{"formula": "NbNaCs2S4", "sg": "I-42m", "xc": "G0W0 from r2SCAN", "G0W0-corrected r2SCAN minimum direct band gap [eV]": 4.01, "smallest vertical gap minus band gap by single-shot GW on r2SCAN orbitals [eV]": 0.00}
{"formula": "ordered InGa0.5Al0.5Se3", "sg": "Pm", "xc": "G0W0 from r2SCAN", "G0W0-corrected r2SCAN minimum direct band gap [eV]": 1.77, "smallest vertical gap minus band gap by single-shot GW on r2SCAN orbitals [eV]": 0.04}
{"formula": "HgLu2O2Cl4", "sg": "P-3m1", "case": "start: r²SCAN", "xc": "G0W0 from r2SCAN", "G0W0-corrected r2SCAN minimum direct band gap [eV]": 4.54, "smallest vertical gap minus band gap by single-shot GW on r2SCAN orbitals [eV]": 0.00}
{"formula": "MgAl2S4", "sg": "Pnma", "measured": "optical gap = 4.33 eV (at 13 K, by optical absorption, on a single crystal)", "xc": "G0W0 from r2SCAN", "G0W0-corrected r2SCAN minimum direct band gap [eV]": 4.84, "smallest vertical gap minus band gap by single-shot GW on r2SCAN orbitals [eV]": 0.01}
{"formula": "RbHgN3O6", "sg": "R3", "xc": "G0W0 from r2SCAN", "G0W0-corrected r2SCAN minimum direct band gap [eV]": 4.28, "smallest vertical gap minus band gap by single-shot GW on r2SCAN orbitals [eV]": 0.95}
{"formula": "KRbTeSe2", "sg": "Cmc21", "xc": "G0W0 from r2SCAN", "G0W0-corrected r2SCAN minimum direct band gap [eV]": 1.81, "smallest vertical gap minus band gap by single-shot GW on r2SCAN orbitals [eV]": 0.09}
{"formula": "La2O2Te", "sg": "I4/mmm", "case": "start: r²SCAN", "xc": "G0W0 from r2SCAN", "G0W0-corrected r2SCAN minimum direct band gap [eV]": 3.92, "smallest vertical gap minus band gap by single-shot GW on r2SCAN orbitals [eV]": 0.58}
{"formula": "double perovskite CdBa2TeO6", "measured": "CdBa2TeO6 (I4/m): band gap = 3.3 eV (powder, diffuse reflectance)", "xc": "G0W0 from r2SCAN", "G0W0-corrected r2SCAN minimum direct band gap [eV]": 3.35, "smallest vertical gap minus band gap by single-shot GW on r2SCAN orbitals [eV]": 0.00}
{"formula": "InTe", "sg": "P63/mmc", "case": "start: r²SCAN", "measured": "InTe (P63/mmc): band gap = 1.8 eV (film, 2 layers, scanning tunnelling spectroscopy)", "xc": "G0W0 from r2SCAN", "G0W0-corrected r2SCAN minimum direct band gap [eV]": 1.15, "smallest vertical gap minus band gap by single-shot GW on r2SCAN orbitals [eV]": 0.00}
{"formula": "GeS2-II", "case": "start: r²SCAN", "xc": "G0W0 from r2SCAN", "G0W0-corrected r2SCAN minimum direct band gap [eV]": 4.27, "smallest vertical gap minus band gap by single-shot GW on r2SCAN orbitals [eV]": 0.18}
{"formula": "pyrochlore Zr2Ho2O7", "xc": "G0W0 from r2SCAN", "remark": "4f levels left out", "G0W0-corrected r2SCAN minimum direct band gap [eV]": 4.78, "smallest vertical gap minus band gap by single-shot GW on r2SCAN orbitals [eV]": 0.05}
{"formula": "chalcopyrite CdSiAs2", "sg": "I-42d", "measured": "band gap = 1.6 eV", "xc": "G0W0 from r2SCAN", "G0W0-corrected r2SCAN minimum direct band gap [eV]": 1.49, "smallest vertical gap minus band gap by single-shot GW on r2SCAN orbitals [eV]": 0.00}
{"formula": "Cd3SrO4", "sg": "Cmmm", "xc": "G0W0 from r2SCAN", "G0W0-corrected r2SCAN minimum direct band gap [eV]": 1.39, "smallest vertical gap minus band gap by single-shot GW on r2SCAN orbitals [eV]": 0.00}
{"formula": "Sn2Sb2Te5", "sg": "P-3m1", "case": "start: r²SCAN", "xc": "G0W0 from r2SCAN", "G0W0-corrected r2SCAN minimum direct band gap [eV]": 0.48, "smallest vertical gap minus band gap by single-shot GW on r2SCAN orbitals [eV]": 0.00}
{"formula": "SrLiSb", "sg": "Pnma", "case": "start: r²SCAN", "xc": "G0W0 from r2SCAN", "G0W0-corrected r2SCAN minimum direct band gap [eV]": 1.59, "smallest vertical gap minus band gap by single-shot GW on r2SCAN orbitals [eV]": 0.00}
{"formula": "AlInSeS2", "sg": "Cmc21", "xc": "G0W0 from r2SCAN", "G0W0-corrected r2SCAN minimum direct band gap [eV]": 3.03, "smallest vertical gap minus band gap by single-shot GW on r2SCAN orbitals [eV]": 0.12}
{"formula": "Bi2TeS2", "sg": "R3m", "case": "start: r²SCAN", "xc": "G0W0 from r2SCAN", "G0W0-corrected r2SCAN minimum direct band gap [eV]": 1.38, "smallest vertical gap minus band gap by single-shot GW on r2SCAN orbitals [eV]": 0.02}
{"formula": "ZnLi2GeO4", "sg": "Pc", "xc": "G0W0 from r2SCAN", "G0W0-corrected r2SCAN minimum direct band gap [eV]": 6.19, "smallest vertical gap minus band gap by single-shot GW on r2SCAN orbitals [eV]": 0.00}
{"formula": "Ge2Cl", "sg": "P-3m1", "case": "start: r²SCAN", "xc": "G0W0 from r2SCAN", "G0W0-corrected r2SCAN minimum direct band gap [eV]": 1.28, "smallest vertical gap minus band gap by single-shot GW on r2SCAN orbitals [eV]": 0.02}
{"formula": "Sn2SeS", "sg": "Pmn21", "case": "start: r²SCAN", "xc": "G0W0 from r2SCAN", "G0W0-corrected r2SCAN minimum direct band gap [eV]": 1.50, "smallest vertical gap minus band gap by single-shot GW on r2SCAN orbitals [eV]": 0.42}
{"formula": "Tl3O2H2Cl", "sg": "C2/m", "case": "start: r²SCAN", "xc": "G0W0 from r2SCAN", "G0W0-corrected r2SCAN minimum direct band gap [eV]": 2.86, "smallest vertical gap minus band gap by single-shot GW on r2SCAN orbitals [eV]": 0.39}
{"formula": "TiSnO3", "sg": "P-31m", "case": "start: r²SCAN", "xc": "G0W0 from r2SCAN", "G0W0-corrected r2SCAN minimum direct band gap [eV]": 4.38, "smallest vertical gap minus band gap by single-shot GW on r2SCAN orbitals [eV]": 0.34}
{"formula": "SbTeI", "sg": "P3m1", "case": "start: r²SCAN", "xc": "G0W0 from r2SCAN", "G0W0-corrected r2SCAN minimum direct band gap [eV]": 1.36, "smallest vertical gap minus band gap by single-shot GW on r2SCAN orbitals [eV]": 0.02}
{"formula": "Na3PSe2S2", "sg": "Fmm2", "xc": "G0W0 from r2SCAN", "G0W0-corrected r2SCAN minimum direct band gap [eV]": 3.50, "smallest vertical gap minus band gap by single-shot GW on r2SCAN orbitals [eV]": 0.00}
{"formula": "ordered K2Mg0.5Zn0.5O2", "sg": "Pbam", "case": "start: r²SCAN", "xc": "G0W0 from r2SCAN", "G0W0-corrected r2SCAN minimum direct band gap [eV]": 4.89, "smallest vertical gap minus band gap by single-shot GW on r2SCAN orbitals [eV]": 0.03}
{"formula": "NbKO2", "sg": "P63/mmc", "case": "start: r²SCAN", "xc": "G0W0 from r2SCAN", "G0W0-corrected r2SCAN minimum direct band gap [eV]": 2.28, "smallest vertical gap minus band gap by single-shot GW on r2SCAN orbitals [eV]": 0.36}
{"formula": "Y3GaS6", "sg": "Cmc21", "measured": "band gap = 2.88 eV (powder, optical absorption edge)", "xc": "G0W0 from r2SCAN", "G0W0-corrected r2SCAN minimum direct band gap [eV]": 3.61, "smallest vertical gap minus band gap by single-shot GW on r2SCAN orbitals [eV]": 0.02}
{"formula": "ordered Mg0.5Cd0.5O", "sg": "Pna21", "case": "start: r²SCAN", "xc": "G0W0 from r2SCAN", "G0W0-corrected r2SCAN minimum direct band gap [eV]": 3.37, "smallest vertical gap minus band gap by single-shot GW on r2SCAN orbitals [eV]": 0.00}
{"formula": "Ge2SCl2", "sg": "Cmcm", "case": "start: r²SCAN", "xc": "G0W0 from r2SCAN", "G0W0-corrected r2SCAN minimum direct band gap [eV]": 1.77, "smallest vertical gap minus band gap by single-shot GW on r2SCAN orbitals [eV]": 0.07}
{"formula": "ThBe2Se4", "sg": "Cccm", "case": "start: r²SCAN", "xc": "G0W0 from r2SCAN", "G0W0-corrected r2SCAN minimum direct band gap [eV]": 2.20, "smallest vertical gap minus band gap by single-shot GW on r2SCAN orbitals [eV]": 0.00}
{"formula": "ZnLiN", "sg": "P63mc", "case": "start: r²SCAN", "measured": "ZnLiN (F-43m): band gap = 1.98 eV (photoacoustic spectroscopy)", "xc": "G0W0 from r2SCAN", "G0W0-corrected r2SCAN minimum direct band gap [eV]": 1.41, "smallest vertical gap minus band gap by single-shot GW on r2SCAN orbitals [eV]": 0.00}
{"formula": "ordered SrMg1.2Hg0.8P2", "sg": "C2/m", "case": "start: r²SCAN", "xc": "G0W0 from r2SCAN", "G0W0-corrected r2SCAN minimum direct band gap [eV]": 1.50, "smallest vertical gap minus band gap by single-shot GW on r2SCAN orbitals [eV]": 0.00}